TPSS run on magnesium metasilicate ilmenite(0001), 9.1 Å thick finished: electron affinity = 0.89 eV
DFT-r2SCAN run on CuAl7 (C2/m), point defect V_Al[0] (site 4 of 4), Al-rich environment, 24 atoms per supercell finished: defect formation energy = 0.82 eV
DFT-PBEsol run on Co3NiSi8 (Cmmm), point defect Si_i[0], 24-atom supercell, elemental reference states finished: defect formation energy = 3.17 eV
TPSS run on MgZn3S3Se(010) (Cm), 7.8 Å thick finished: ionization potential = 6.19 eV
HSE06@PBE run on chalcopyrite AGSe(110), 6.3 Å thick finished: theoretical E_g = 2.45 eV [observed: bulk AgGaSe2 (I-42d): band gap 1.8 eV (powder, optical band gap)]
PET-MAD-S 1.6 (machine-learned potential) run on TaSiC2 (P6_3mc) (remark: without LO-TO splitting) finished: highest phonon wavenumber at q = 0 (without LO–TO splitting) = 780 cm⁻¹
PBE+D4 run on cesium chloride (CsCl) (Pm-3m), (110) slab, 8.4 Å thick finished: ionization potential = 5.15 eV [observed: CsCl (Pm-3m): ionisation energy 7.71 eV (photoelectric threshold)]
PET-OMat-S (machine-learned potential) run on Ti5NbN6 (P-3m1), point defect Hf_Nb, substitution level 1/4 finished: substitution energy E_sub = -1.65 eV